When HgCd3Se2Te2 in P3m1 is calculated with WC, the formation energy is -0.4 eV/atom.

When Na₈SF₆ in R3̄ is calculated with SCAN (remark: doubtful: it includes the strain energy of another functional's geometry), the formation energy is -2.5 eV/atom.

We ran DFT (PBEsol) on LaInTeSe in Pm and found that its formation energy is -1.2 eV/atom.

We ran r2SCAN+D3(BJ) on CsNa₂Bi in R3m (remark: doubtful: it includes the strain energy of another functional's geometry) and found that its formation energy is -0.5 eV/atom.

We ran PET-OMat-S+D3(BJ) (machine-learned potential) on Cu3Al2GaSe6 in C2 and found that its formation energy is -0.4 eV/atom.

We ran hybrid DFT (HSE06) on Cu₅Fe in Cmmm and found that its formation energy is 0.1 eV/atom.

We ran DFT (r2SCAN) on CaMgO2 in Pmmn and found that its formation energy is -3.0 eV/atom.

We ran DFT (r2SCAN) on CaLu2TiP4 in P2/m and found that its formation energy is -1.4 eV/atom.

We ran AM05 on Pb₂CdS₂Se in C2/m (remark: doubtful: it includes the strain energy of another functional's geometry) and found that its formation energy is -0.5 eV/atom.

We ran DFT (PBEsol) on CuGa₄MnSe₈ in R3m and found that its formation energy is -0.4 eV/atom.

We ran DFT (LDA) on BaAu₂VSe₄ in I222 (FM state) (remark: doubtful: it includes the strain energy of another functional's geometry) and found that its formation energy is -0.7 eV/atom.

We ran DFT (PBEsol) on Mg₂Cu₂PAs in P6̄m2 and found that its formation energy is -0.3 eV/atom.

We ran DFT (PBEsol) on Mn₂NiAl₂B₂ in Cmmm and found that its formation energy is -0.6 eV/atom.

We ran DFT (r2SCAN) on MgCu₂SnS₄ in P4̄2m and found that its formation energy is -0.7 eV/atom.

When NaUSe₄ in R3̄m is calculated with hybrid DFT (HSE06) (remark: doubtful: this method may have relaxed the cell to another structure than the given one), the formation energy is -0.8 eV/atom.

We ran HSE06+D3(BJ) on Sn₂H₂Cl₄ in P2₁/c (remark: doubtful: it includes the strain energy of another functional's geometry) and found that its formation energy is -0.6 eV/atom.

When Hf3TiCu6 in Amm2 is calculated with DFT (r2SCAN), the formation energy is -0.1 eV/atom.

When ZrCo₂NiSi₅ in P3m1 is calculated with DFT (PBEsol), the formation energy is -0.6 eV/atom.

When Ge3SbO4F3 in R3 is calculated with optPBE-vdW, the formation energy is -1.7 eV/atom.

We ran DFT (r2SCAN) on PbCdTe2 in R3m and found that its formation energy is -0.4 eV/atom.

Experiment gives NbNi3 (Pmmn) a formation enthalpy of -127.2 kJ/mol (powder, calorimetry). We ran WC on NbNi3 in R-3m (remark: doubtful: it includes the strain energy of another functional's geometry) and found that its formation energy is -0.3 eV/atom.

When CaSnS₂ in P4/mmm is calculated with DFT (PBEsol), the formation energy is -1.3 eV/atom.

We ran rVV10 on ErSeI in Pmmn (remark: not the ground state; doubtful: the run may have ended in a false, metastable or unconverged electronic or spin state) and found that its formation energy is -1.7 eV/atom.

When GaAlBSb3 in Cm is calculated with hybrid DFT (HSE06), the formation energy is 0.0 eV/atom.

We ran DFT (r2SCAN) on Ti₄ReCo in Cmmm and found that its formation energy is -0.3 eV/atom.

We ran DFT (r2SCAN) on HgPbZn2S3Se in Cm and found that its formation energy is -0.6 eV/atom.

When Sc₃Ti₅C₈ in R3̄m is calculated with DFT (r2SCAN), the formation energy is -0.8 eV/atom.

When WIrCo2 in Cmcm is calculated with DFT (PBEsol), the formation energy is -0.2 eV/atom.

We ran hybrid DFT (HSE06) on SnMoO4 in I41md (remark: doubtful: it includes the strain energy of another functional's geometry) and found that its formation energy is -1.8 eV/atom.

We ran DFT (r2SCAN) on Ag₈Ge in I4/mmm and found that its formation energy is 0.1 eV/atom.

We ran MACE-MPA-0 (machine-learned potential) on Ru₃Mo₃Ni₂ in P4mm and found that its formation energy is 0.1 eV/atom.

When MnS2 (Pa-3) is measured, the formation enthalpy is -223.9 kJ/mol (298 K). When MnS₂ (manganese disulfide) in P3̄m1 is calculated with DFT (LDA), the formation energy is -0.6 eV/atom.